Simulation summary

Calculations on tetragonal C2TiV (P4/mmm) with GGA-PBEsol (remark: without LO-TO splitting) yield a highest phonon wavenumber at q = 0 (without LO–TO splitting) of 692 cm-1.

With LDA, we obtain for tetragonal Al2AsP (I-42d) a formation enthalpy of -0.53 eV/atom.

With GGA-PBEsol, we obtain for hexagonal CoTe (P63/mmc) a ρ of 9.265 g/cm^3, a mean nearest-neighbour distance of 2.577 Å, a cell parameter a of 3.852 Å, a c-axis length of 5.202 Å and a mean bond length between the Co site and its 8 nearest neighbours of 2.583 Å. In the lab, it shows a density of 8.77 g/cm³ (B8) and a = 3.892, c = 5.374 Å (powder, X-ray diffraction).

With LDA, we obtain for CaNi2As2 (I4/mmm) a V/N of 15.4 Å^3/atom.

Calculations on tetragonal AgMo (P4/nmm) with GGA-PBE yield a V/N of 17.1 Å^3/atom.

With PET-OMAD-S (machine-learned potential), we obtain for MgCdSe2 (R3m) a V/N of 27.2 Å^3/atom.

Calculations on tetragonal C4HfTa3 (P4/mmm) with r²SCAN yield a theoretical electronic band gap of 0.00 eV.

Calculations on GeC (R-3m) (+2.4% uniaxial strain along [0001]) with RPBE yield a directional harmonic mean hole mass ⟨1/m_h*⟩⁻¹ of 0.269 m_0, a strain energy per atom of 7.893 meV atom⁻¹ and a uniaxial stress (tension positive) of 8.112 GPa.

With GGA-PBE, we obtain for tetragonal HgNa2O2 (I4/mmm) a theoretical lowest direct bandgap of 1.921 eV.

Calculations on zinc-blende AsGa (at a pressure of 3 GPa) with GGA-PBE yield a V/N of 22.7 Å^3/atom. When AsGa (F-43m) at ambient pressure is measured, the volume is 22.59 Å³/atom (diffraction).

Calculations on tetragonal Ru2Si2Y (I4/mmm) with GGA-PBE yield a D(E) averaged from about 0.2 eV below to about 0.2 eV above E_F of 0.500 states/eV per atom.

Calculations on B2 TiRu (Pm-3m) with GGA-PBEsol (remark: without LO-TO splitting) yield a highest phonon wavenumber at q = 0 (without LO–TO splitting) of 231 cm-1.